Task: estimate the GGA-PBEsol result for LiCaBO3 (P-1).
Answer: theoretical minimum direct energy gap 4.845 eV

Task: estimate the GW (G₀W₀@r2SCAN) result for Mg2ZnO3 (P-6m2) (-1% biaxial strain in the (0001) plane).
Answer: theoretical minimum direct energy gap 4.670 eV

Q: What does HSE06 hybrid DFT give for ScInN2 (P2/m)?
A: The theoretical minimum direct energy gap is 2.760 eV.

Q: What does HSE06 hybrid DFT give for tungstyl chloride (WO<sub>2</sub>Cl<sub>2</sub>) (No. 26)?
A: The theoretical minimum direct energy gap is 3.273 eV.
Experiment gives WO2Cl2 (Cc) a band gap of 2.8 eV (UV-vis diffuse reflectance).

Task: estimate the GW (G₀W₀@HSE06) result for ordered Hg<sub>0.5</sub>Cd<sub>0.5</sub>Se<sub>0.25</sub>Te<sub>0.75</sub> (No. 42).
Answer: theoretical minimum direct energy gap 0.637 eV

Task: estimate the HLE17 result for GaSbSeTe<sub>2</sub> (No. 12).
Answer: theoretical minimum direct energy gap 0.772 eV

Task: estimate the HSE06 hybrid DFT result for CdPb<sub>5</sub>Se<sub>3</sub>Te<sub>3</sub> (No. 156).
Answer: theoretical minimum direct energy gap 1.098 eV

Q: What does ωB97X give for ordered Sn<sub>0.25</sub>Si<sub>0.375</sub>Ge<sub>0.375</sub> (No. 6) (remark: doubtful)?
A: The theoretical minimum direct energy gap is 5.029 eV.

Q: What does HSE06 hybrid DFT give for BaBeGeO<sub>4</sub> (No. 8) (on the lattice of BaBeSiO4)?
A: The theoretical minimum direct energy gap is 5.979 eV.

Task: estimate the GGA-PBEsol result for HfO2 (Pca21) (at 10 GPa).
Answer: theoretical minimum direct energy gap 4.608 eV
Measurements on HfO2 (monoclinic, P21/c) at ambient pressure find a smallest direct gap of 5.61 eV (powder, 300 K, diffuse reflectance).

Q: What does ωB97X give for BrCl<sub>2</sub>F<sub>4</sub>IK<sub>4</sub> (No. 38)?
A: The theoretical minimum direct energy gap is 8.380 eV.

Q: What does PBEsol+SOC give for F<sub>3</sub>FrK<sub>2</sub> (No. 164)?
A: The theoretical minimum direct energy gap is 5.085 eV.

Task: estimate the LC-ωPBE result for As<sub>3</sub>Ga<sub>2</sub>In<sub>5</sub>P<sub>4</sub> (No. 160).
Answer: theoretical minimum direct energy gap 5.135 eV

Q: What does WC give for AuS<sub>2</sub>Y (No. 166)?
A: The theoretical minimum direct energy gap is 2.394 eV.

Q: What does HSE06 hybrid DFT give for silicon(IV) sulfide (SiS<sub>2</sub>) (No. 154) (at 4.5 GPa)?
A: The theoretical minimum direct energy gap is 3.340 eV.

Task: estimate the HSE06 hybrid DFT result for Al<sub>2</sub>GaN<sub>3</sub> (No. 44) (at 12 GPa).
Answer: theoretical minimum direct energy gap 4.682 eV
Experiment gives Al2GaN3 (alloy, P63mc) a band gap of 4.87 eV (film, optical transmittance and reflectance).

Q: What does GW (G₀W₀@r2SCAN) give for SrYScTe4 (P2/m) (+2.4% biaxial strain in the (001) plane)?
A: The theoretical minimum direct energy gap is 1.874 eV.

Q: What does HSE06 hybrid DFT give for dilithium oxide (Li<sub>2</sub>O) (No. 225) (-1.5% biaxial strain in the (110) plane)?
A: The theoretical minimum direct energy gap is 7.279 eV.

Task: estimate the GW (G₀W₀@HSE06) result for BaO<sub>3</sub>Pd (No. 186) (+1.2% uniaxial strain along [11-20]).
Answer: theoretical minimum direct energy gap 4.116 eV

Q: What does HSE06 hybrid DFT give for Cl<sub>8</sub>InK<sub>2</sub>Tl (No. 82) (at 3 GPa)?
A: The theoretical minimum direct energy gap is 4.004 eV.

Task: estimate the HSE06 hybrid DFT result for Hg<sub>2</sub>SeTe<sub>2</sub>Zn (No. 44) (-1.2% uniaxial strain along [100]).
Answer: theoretical minimum direct energy gap 0.308 eV, strain energy E<sub>s</sub> 0.729 meV atom⁻¹ and stress along the uniaxial loading direction (positive for tension) -0.621 GPa

Task: estimate the HSEsol+SOC result for ilmenite cadmium metastannate.
Answer: theoretical minimum direct energy gap 2.955 eV
As measured, CdSnO3 (R-3) has a band gap of 3.07 eV (ilmenite).

Q: What does B3PW91 give for Li2InGaO4 (I-4) (at 12 GPa)?
A: The theoretical minimum direct energy gap is 4.391 eV.

Q: What does GW (G₀W₀@r2SCAN) give for Nb<sub>2</sub>O<sub>7</sub>Pb<sub>2</sub> (No. 12)?
A: The theoretical minimum direct energy gap is 4.493 eV.